DFT results

Crystal, Space group, System, Theory, Remark, Result, experiment
Bi2MnO6, P312, -, DFT (r2SCAN), -, "computed smallest direct band-gap energy Eg,dir 1.43 eV", -
YPd3B, Pm-3m, (111) surface, r2SCAN+rVV10, -, surface energy 1.55 J/m², -
Rh/Ir(111), -, -, RPBE, -, d-band centre (εd) -1.81 eV; energy of the most favorable exchange with the second layer 0.09 eV; offset of OH above the linear scaling relation 0.01 eV, -
RbSn2Te2Cl, Pmn21, -, hybrid DFT (HSE06), -, net magnetic moment μ 0.00 μB/atom, -
S impurity in Al41Ga7N48, -, -, HSE (32% exact exchange), -, ΔE_mix (unstrained binary reference) 5 meV per cation, -
rutile SnO2, -, -, r2SCAN+rVV10, -, self-trapped hole (STH) binding energy 0.18 eV; energy of the self-trapped hole level above the valence band maximum 1.09 eV, -
PrNi2Ge2, No. 139, -, DFT (r2SCAN), 4f moments left out, net magnetic moment μ 0.00 μB/atom, -
TiSiSe, No. 129, (001) surface plane, r2SCAN+rVV10, -, surface energy 0.32 J/m², -
Li5AgO3, C2/m, -, DD-r2SCANH with spin-orbit coupling, -, computed band gap 4.65 eV, -
cryolite-type K3YF6, No. 14, -, DFT (r2SCAN), -, net magnetic moment μ 0.00 μB/atom, -
K2NiF4-type Sr2TiO4, -, -, DFT (r2SCAN), -, E_form -3.35 eV/atom, "formation enthalpy -3.387 eV/atom (298 K, Kubaschewski's thermochemical tables)"
Hg impurity in Al8Ga27In1N36, -, -, VASP (PBE+U), -, capture barrier for holes 0.398 eV; radiative electron capture coefficient 0.300 10⁻¹³ cm³/s, -
CsCd4P3, P4/mmm, -, "the study of doping limits (r2SCAN+rVV10, against HSE06's band edges)", -, n-type doping limit below the conduction band minimum 0.17 eV; p-type Fermi level limit above Ev -0.12 eV, -
Cs2Mg2(SO4)3, No. 173, (0001) surface plane, DFT (r2SCAN), -, surface energy 0.19 J/m², -
"4H-SiC crystal grown in hydrogen (10^−1 bar, 1900 °C, anion share 1) with Al incorporated at 10^18.85 cm⁻³", -, -, HSE06 with charged-cell correction, "hydrogen from H2 or its compound with the anion, whichever gives it the lower chemical potential", acceptor transition level relative to the VBM 0.213 eV, -
"ZrO2: monoclinic ZrO2 with 1 N and 3 H added, and 2 O removed, in charge state +2, structure 54b840", -, -, our DFT code (PBEsol), -, energy relative to the starting structure -3.85 eV, -
ZrNb4Sn2Si, No. 140, -, DFT (PBEsol), -, net magnetic moment μ 0.00 μB/atom, -
KNa2AlV2O8, No. 164, -, DFT (r2SCAN), -, density 3.23 g cm⁻³; signed distance to the hull of all other phases (positive above) -5 meV atom⁻¹; E_coh 5.39 eV/atom, -
NaYCdF6, P3, -, r2SCAN+rVV10, -, density 5.29 g cm⁻³; signed distance to the hull of all other phases (positive above) -4 meV atom⁻¹; E_coh 4.90 eV/atom, -
Ba2P7Cl, No. 11, -, r2SCAN+rVV10, -, net magnetic moment μ 0.00 μB/atom, -
"MoS2 grown at 650 °C with anion share 0.62, incorporating 15% WS2 and 10^17.85 phosphorus atoms per cm³", -, -, VASP (PBEsol with hybrid band edges), -, log10 hole carrier concentration (cm-3) 16.37; log₁₀ of the solubility C_sol in cm⁻³ 17.02; dopant chemical potential relative to saturation 0.262 eV, -
Fe5GaSi4, No. 166, -, DFT (r2SCAN), -, density 7.37 g cm⁻³; signed distance to the hull of all other phases (positive above) 47 meV atom⁻¹; E_coh 4.68 eV/atom; electronic density of states at the Fermi level N(EF) 0.16 per eV per atom, -
Cs2Pt3Ge2Si2, No. 23, (001) surface plane, r2SCAN+rVV10, -, vacuum work function 1.34 eV, -
L21 Ru2TiSi, -, (311) surface plane, r2SCAN+rVV10, -, vacuum work function 3.69 eV, -